tetragonal yttrium oxyfluoride (P4/nmm, tetragonal) by r2SCAN → cell volume per atom 11.6 A^3/atom; vs observed: YOF (R-3m): volume 13.10 Å³/atom (diffraction)